Calculated properties

* Au2Sn2Sr (space group P2_1/m): r2SCAN softest optical mode frequency at q = 0 (negative if unstable) 25.81 cm⁻¹
* In3GaP2Sb2 (space group C2/m), on the lattice of In3GaAs2Sb2: PBEsol calculated bandgap energy 0.0 eV
* O5Sc2Ti (space group Cmc2_1): HSE12 calculated min. direct gap 5.531 eV
* Ba3HfO9Zr2 (space group P-3m1): r2SCAN εs 47
* CdCsKO2 (space group C2/m): PBEsol GH 15.73 GPa, E_VRH 39.32 GPa, Poisson's ratio (Hill) 0.250, polycrystalline longitudinal sound velocity 3.103 km s⁻¹, polycrystalline transverse sound velocity 1.792 km s⁻¹
* CaLi2OTe (space group P4/mmm): SevenNet-l3i5 (machine-learned potential) mean atomic volume 18 Å3/atom
* Ba2Ca2GeS8Si (space group Pm): MACE-MPA-0 (machine-learned potential) softest optical mode frequency at q = 0 (negative if unstable) -60.50 cm⁻¹
* GaPtZr (space group P6_3/mmc), +1.5% uniaxial deformation along [11-20]: PBEsol (remark: doubtful) energy difference ΔE with respect to the unstrained lattice 2.773 meV per atom
* ordered Al1.5Ga0.5O3 (space group Pc), -1% uniaxial deformation along [010]: HSE06 calculated bandgap energy 6.4 eV [expt.: Al1.5Ga0.5O3 (alloy, R-3c): band gap 7.88 eV (film, XPS energy-loss onset)]
* ordered Rb0.5K0.5F (space group R-3m): SCAN+rVV10 ΔEf -2.9 eV atom⁻¹
* Ir5Pt3 (space group P4/mmm), at 2.5 GPa: PBEsol softest optical mode frequency at q = 0 (negative if unstable) 52.53 cm⁻¹
* MgTe2 (space group Pnnm): PBEsol softest optical mode frequency at q = 0 (negative if unstable) 26.87 cm⁻¹
* Ga5InP6 (space group R3): revM11 calculated min. direct gap 6.300 eV
* CuLiTe (space group F-43m): RPA@r2SCAN ΔEf -0.6 eV atom⁻¹
* AgAu2TeSe3Br (space group Cm): vdW-DF-cx calculated min. direct gap 0.816 eV
* BiInSe (space group P2_1/m): r2SCAN+rVV10 mean atomic volume 33 Å3/atom
* trigonal elemental selenium, under biaxial strain of -3% in the (0001) plane: HSE06+D3(BJ) calculated min. direct gap 1.472 eV [expt.: unstrained Se (P3221): smallest direct gap 1.95 eV (at an unstated temperature)]
* VMoSe4 (space group P-6m2): rVV10 highest spin magnetic moment among all atomic sites 0.943 μB
* kesterite-type copper zinc tin selenide: r2SCAN mean atomic volume 23 Å3/atom [expt.: Cu2ZnSnSe4 (I-42m): volume 22.93 Å³/atom (diffraction)]
* strontium monoaluminate (space group Fd-3m): rigid-ion Morse (force field) (remark: without LO-TO splitting) highest-frequency Γ mode without LO–TO splitting 968 cm⁻¹
* BaSr2Tl3S3Cl3 (space group Cm): sX-LDA mean atomic volume 30 Å3/atom
* BaAuSn3 (space group I4mm): r2SCAN ΔEf -0.6 eV atom⁻¹
* MoO8V2 (space group Cmm2), -2.25% uniaxial deformation along [010]: MACE-MPA-0 (machine-learned potential) energy difference ΔE with respect to the unstrained lattice 3.759 meV per atom, σ (uniaxial, tension positive) -3.600 GPa
* AuInTi (space group F-43m): LDA mean atomic volume 20 Å3/atom